CsB7O10(OH)2 (C2/c): theory against experiment

Volume: calculated: r2SCAN 11.76 Å³/atom | experiment: 11.70 Å³/atom (296 K, diffraction)